When trigonal InGa2AlSe4 [P3m1, trigonal] (+1% biaxial strain in the (0001) plane) is calculated with PBE+D3(BJ), the ε⊥ (normal to the (0001) plane) is -0.604 %.

When Cs2TiGe3O9 [P63/m] (+1.5% biaxial strain in the (0001) plane, other dimensions held) is calculated with PET-MAD-S 1.6 (machine-learned potential), the energy relative to the unstrained structure is 3.248 meV per atom and the direction-averaged in-plane stress σip (positive for tension) is 2.068 GPa.

Experimentally, HfTiO4 (Pbcn) has a density of 7.21 g/cm³. We ran DFT (r2SCAN) on HfTiO4 [P-4m2] and found that its a-axis lattice constant is 3.476 Å, its unit-cell edge length c is 5.160 Å, its mass density is 7.732 g cm⁻³ and its mean nearest-neighbour distance is 1.976 Å.

We ran DFT (PBEsol) on CsCl-type AgZn and found that its polycrystalline Poisson's ratio ν (Hill average) is 0.388.

When monoclinic PdNiGeSi [Pm, monoclinic] (+5.4% shear strain between [100] and [010]) is calculated with DFT-LDA, the calculated energy gap is 0.00 eV.

When hexagonal Sn3Ge3P5N3 [P-6, hexagonal] is calculated with DFT (PBEsol), the a-axis lattice constant is 9.671 Å, the unit-cell edge length c is 3.382 Å, the mass density is 4.673 g cm⁻³ and the mean nearest-neighbour distance is 2.148 Å.

When a sheet of NbSe2 is calculated with WC, the formation energy per atom is -0.83 eV per atom.

When RhCoAl2 [P4/mmm] (+0.75% uniaxial strain along [100]) is calculated with MACE-MPA-0 (machine-learned potential) (remark: without LO-TO splitting), the highest-frequency Γ mode without LO–TO splitting is 349 cm-1.

When a sheet of In3GaTe4 is calculated with TPSS, the VBM depth below vacuum is 5.45 eV.

We ran AM05 on rhombohedral Zn2SnGeO6 [R3, rhombohedral] and found that its me* is 0.19 m0.

We ran rev-vdW-DF2 on 3R-MoSe2 [R3m] (+1.5% biaxial strain in the (0001) plane, other dimensions held) and found that its frequency of the lowest Γ-point optical mode (negative values denote imaginary frequencies) is 160.5 cm-1.

When hexagonal GeS2 (germanium disulfide) [P6_222, hexagonal] is calculated with r²SCAN+rVV10, the me* is 0.21 m0.

We ran DFT (PBEsol) on CdSO4 [Cmcm] (on the lattice of CaSO4) (remark: without LO-TO splitting) and found that its highest-frequency Γ mode without LO–TO splitting is 1069 cm-1.

In experiments on unstrained Ta2O5 (Pmmm), the volume is 12.73 Å³/atom (diffraction). When orthorhombic Ta2O5 (tantalum pentoxide) [Cmmm, orthorhombic] (+0.75% biaxial strain in the (001) plane) is calculated with DFT (r2SCAN), the atomic volume is 14.0 Å³/atom.

When zincblende Si0.5Ge0.5 is calculated with PET-OMat-S (machine-learned potential), the Vickers hardness HV from an empirical formula is 8.040 GPa, the longitudinal sound speed in the polycrystalline material is 6.136 km s⁻¹, the S-wave velocity of the polycrystalline material is 3.739 km s⁻¹ and the Debye characteristic temperature from elastic data is 439.1 K.

We ran SevenNet-0 (machine-learned potential) on trigonal MgHg2S2Se [P3m1, trigonal] and found that its frequency of the lowest Γ-point optical mode (negative values denote imaginary frequencies) is 20.18 cm-1.

We ran optB88-vdW on a nanosheet of Sn3S2Se4 (+0.8% biaxial strain in its plane) and found that its hole effective mass (harmonic mean over directions) is 0.451 m0, its energy relative to the unstrained structure is 1.290 meV per atom and its average in-plane stress σ2D (+ tensile, − compressive) is 0.595 N/m.

When rhombohedral InGaS3 [R3c, rhombohedral] (+1.5% biaxial strain in the (0001) plane) is calculated with DFT (r2SCAN), the ε⊥ (normal to the (0001) plane) is -1.043 %.

When orthorhombic Pb4CGe3 [Amm2, orthorhombic] is calculated with TPSS, the DOS within ~0.2 eV of EF is 0.264 states/eV per atom.

When tetragonal NiCu5 [P4/mmm, tetragonal] (-0.5% uniaxial strain along [100]) is calculated with DFT (PBEsol), the DOS within ~0.2 eV of EF is 0.463 states/eV per atom, the energy relative to the unstrained structure is 0.154 meV per atom and the axial stress under uniaxial loading (tensile positive) is -0.870 GPa.

We ran GW (G₀W₀@PBE) on orthorhombic Rb2TaNbO6 [Pmm2, orthorhombic] (at 20 GPa) and found that its calculated min. direct gap is 2.960 eV.

We ran PET-OMat-S (machine-learned potential) on rhombohedral In6GaPAs6 [R3m, rhombohedral] and found that its formation energy per atom is -0.22 eV per atom.

When orthorhombic CaCdZn [Ima2, orthorhombic] is calculated with PET-OMAD-S (machine-learned potential), the atomic volume is 22.7 Å³/atom.

We ran DFT (PBEsol) on rhombohedral BiSb (bismuth antimonide) [R3m, rhombohedral] (+4.5% biaxial strain in the (11-20) plane) and found that its frequency of the lowest Γ-point optical mode (negative values denote imaginary frequencies) is 82.30 cm-1.

We ran MACE-MPA-0 (machine-learned potential) on GeSn3O8 [R3m] and found that its formation energy per atom is -1.43 eV per atom.

We ran DFT (PBE) on hexagonal Nb3TiN4 [P-6m2, hexagonal] (-3% biaxial strain in the (0001) plane) and found that its ε⊥ (normal to the (0001) plane) is 1.035 %.

We ran DFT (PBEsol) on MgZnO2 [R-3m] (-3% uniaxial strain along [0001], other dimensions held) and found that its energy relative to the unstrained structure is 9.116 meV per atom and its axial stress under uniaxial loading (tensile positive) is -9.959 GPa.

When α-tungsten trioxide [P4/nmm, tetragonal] (-0.8% biaxial strain in the (001) plane) is calculated with WC, the frequency of the lowest Γ-point optical mode (negative values denote imaginary frequencies) is -110.1 cm-1.

We ran PBE+D3(BJ) on AgAlO2 [I4mm] (at 8 GPa) and found that its DOS within ~0.2 eV of EF is 0.215 states/eV per atom and its avg. Fermi velocity vF is 3.285 10⁵ m/s.

When orthorhombic TaNb2CN2 [Imm2, orthorhombic] is calculated with DFT (PBE), the a-axis lattice constant is 3.129 Å, the b-axis length is 4.406 Å, the unit-cell edge length c is 9.618 Å, the mass density is 10.19 g cm⁻³, the mean nearest-neighbour distance is 2.176 Å and the d_min(N–first shell) is 2.208 Å.

In experiments on CdGa2S4 (I-4), the band gap is 3.44 eV. We ran hybrid DFT (HSE06) on cubic CdGa2S4 (cadmium thiogallate) [Fd-3m, cubic] and found that its calculated energy gap is 2.54 eV.

We ran DFT (PBEsol) on orthorhombic ordered Hf0.5Zr0.5O2 [Pmmn, orthorhombic] (+2% uniaxial strain along [010]) and found that its energy relative to the unstrained structure is 3.360 meV per atom and its axial stress under uniaxial loading (tensile positive) is 4.765 GPa.